Simulation summary

Crystal, Symmetry, System, Functional, Remark, Result, measured
ordered Mg₀.₂Zn₀.₈O, R3m, at 20 GPa, DFT-PBE, -, CBM effective mass 0.20 m_e, -
tetragonal KHF₂, -, -, DFT-PBE, -, theoretical band gap Eg 6.9 eV, -
InAlNSb, Cm, -, rVV10, -, "near-Fermi-level density of states (DOS, window half-width ≈ 0.2 eV) 0.254 states/eV per atom", -
Pb₂SiO₄, I4/mmm, -, DFT-r2SCAN, -, theoretical min. direct gap 2.562 eV, -
Sr₂HfMnO₆, P4/mmm, -, DFT-PBE, not the ground state, magnetization M 0.3 μB/atom, -
Cr₄Al₁₃Si₄, F-43m, -, DFT-PBE, -, ΔHf -0.2 eV atom⁻¹, -
NiAs-type CrSb, -, -, DFT-PBE, -, "near-Fermi-level density of states (DOS, window half-width ≈ 0.2 eV) 0.553 states/eV per atom; average Fermi velocity 4.672 10⁵ m/s; spin polarization P close to the Fermi level 33.98 %; highest spin moment of any atom 2.856 μB", "ordered moment = 2.7 μB (B8_1 (NiAs type), for Cr, given as 2S, below Neel point, neutron diffraction)"
HfSnS₂Se₂, -, "ultrathin sheet, +2% uniaxial strain in its plane, at right angles to a shortest lattice vector, other dimensions held", DFT-PBE, -, "E(ε) − E(0) 2.380 meV atom⁻¹; in-plane uniaxial stress (+ tensile, − compressive) 0.885 N/m", -
ScPtSb, F-43m, on the lattice of ScNiSb, rev-vdW-DF2, -, bulk modulus 213 GPa, -
rhombohedral GeTe, -, +2% biaxial strain in the (0001) plane, DFT-PBE, -, wavenumber of the lowest-lying optical phonon at the Brillouin zone centre (negative if imaginary) 72.29 cm^-1, -
Sr3Co2O5Cl2, I4/mmm, -, rev-vdW-DF2, -, a-axis lattice constant 3.833 angstrom; c lattice constant 24.12 angstrom; volumetric mass density 4.982 g cm⁻³; mean nearest-neighbor separation 2.244 angstrom, "a = 3.891, c = 23.875 Å (diffraction)"
Ag2Ga2SeTe3, Pmm2, at 4.5 GPa, PET-OMat-S (machine-learned potential), -, average volume per atom 23 A^3/atom, -
InAlPSb, P3m1, -, MS2, doubtful: it includes the strain energy of another functional's geometry, ΔHf -0.2 eV atom⁻¹, -
cubic BaTiO3, Pm-3m, -, DFT-r2SCAN, -, average volume per atom 13 A^3/atom, volume = 12.87 Å³/atom (diffraction)
ordered Ni₂Ge₀.₅Si₀.₅, Pmc2₁, -0.8% biaxial strain in the (100) plane, DFT-PBEsol, -, "near-Fermi-level density of states (DOS, window half-width ≈ 0.4 eV) 0.435 states/eV per atom; E(ε) − E(0) 1.289 meV atom⁻¹; ⟨σ∥⟩ (tension positive) -2.326 GPa", -
alpha-quartz SiO₂, -, -, HSE06@PBE, -, theoretical band gap Eg 7.7 eV, "band gap = 9.0 eV (quartz, approximate)"
CdSnSSe, R3m, -, SevenNet-l3i5 (machine-learned potential), -, VRH shear modulus G 18.34 GPa; Young's modulus E in the Hill approximation 49.21 GPa; elastic modulus C11 79.58 GPa; elastic modulus C12 45.56 GPa; elastic modulus C13 39.10 GPa; elastic modulus C33 63.84 GPa, -
Rb₄KFe₃O₆, I-42d, -, PBE+U, -, ΔHf -1.6 eV atom⁻¹, -
TaWMo₆, Pm, +0.5% biaxial strain in the (001) plane, PET-OMAD-S (machine-learned potential), -, E(ε) − E(0) 0.827 meV atom⁻¹; ⟨σ∥⟩ (tension positive) 1.725 GPa, -
AuAgSn₃, C2, -, DFT (LDA), -, theoretical band gap Eg 0.0 eV, -
AlNi, R-3m, +3% biaxial strain in the (0001) plane, DFT-r2SCAN, -, theoretical band gap Eg 0.0 eV, "unstrained AlNi (CsCl structure, Pm-3m): band gap = 0 eV (metallic, no gap)"
PbSiCSn, P3m1, -, MACE-MPA-0 (machine-learned potential), without LO-TO splitting, highest Γ-point phonon frequency 708 cm^-1, -
Ge₃SiC, R3m, -1% uniaxial strain along [0001], DFT-PBEsol, -, mean transverse strain ε_trans 0.207 %, -
pyrite-type GeO₂, -, -, PET-OMat-S (machine-learned potential), -, bulk modulus 231 GPa, "GeO2 (rutile, P42/mnm): bulk modulus = 258 GPa (K' fixed at 7)"
RuFe₂Pd, P4/mmm, "-2.4% uniaxial strain along [100], other dimensions held", DFT-PBEsol, doubtful, "near-Fermi-level density of states (DOS, window half-width ≈ 0.4 eV) 1.267 states/eV per atom; highest spin moment of any atom 2.748 μB; E(ε) − E(0) 6.248 meV atom⁻¹; uniaxial stress σ (positive in tension) -6.203 GPa", -
CuGaO₂, P3m1, -, SevenNet-0 (machine-learned potential), -, VRH shear modulus G 18.15 GPa; Young's modulus E in the Hill approximation 51.64 GPa; elastic modulus C11 146.3 GPa; elastic modulus C12 106.8 GPa; elastic modulus C13 87.04 GPa; elastic modulus C33 150.3 GPa, -
LiMnO₂, Fddd, -, PBE+U, -, magnetization M 0.0 μB/atom, -
Cr₅Se₈, P-3m1, at 2 GPa, DFT-PBEsol, -, "near-Fermi-level density of states (DOS, window half-width ≈ 0.4 eV) 0.467 states/eV per atom; spin polarization P close to the Fermi level 65.64 %; highest spin moment of any atom 2.663 μB", -
Cd₂ZnSe₃, P3m1, -, DFT-PBEsol, -, average volume per atom 26 A^3/atom, -
ordered Sn₀.₄Ge₀.₆Te, C2/m, -, MACE-MPA-0 (machine-learned potential), -, VRH shear modulus G 25.49 GPa; Young's modulus E in the Hill approximation 63.86 GPa; Poisson's ratio νH in the Hill approximation 0.253; polycrystalline longitudinal sound velocity 3.520 km/s; vt (polycrystal) 2.025 km/s; Debye characteristic temperature from elastic data 217.4 K, -
TaSi₅C₄Ge₂, P3m1, -, DFT-PBEsol, -, average volume per atom 13 A^3/atom, -
BaSrZr₂O₆, R3m, -, DFT (LDA), -, volumetric mass density 5.954 g cm⁻³; mean nearest-neighbor separation 2.182 angstrom; a-axis lattice constant 5.825 angstrom; c lattice constant 14.34 angstrom; average of the 6 shortest interatomic distances from the Zr site 2.065 angstrom, -